Simulation summary

Na$_{2}$SbNbO$_{6}$ [P4/mmm] by DFT (PBEsol) → hole mass (harmonic mean over directions) 1.512 m_e
Zn3S2Te [P3m1] by DFT (PBEsol) (remark: doubtful: the gap is so narrow that the bands may be inverted) → hole mass (harmonic mean over directions) 0.213 m_e
YScInN3 [Cm] by DFT (r2SCAN) → hole mass (harmonic mean over directions) 0.483 m_e
2H-WS$_{2}$ [P6$_{3}$/mmc], -2.25% [11$\bar{2}$0] uniaxial strain by LAK → hole mass (harmonic mean over directions) 0.670 m_e; vs measured: WS2 (single layer, P63/mmc): hole mass 0.39 m_e (monolayer, film, 300 K, parabolic fit of ARPES bands)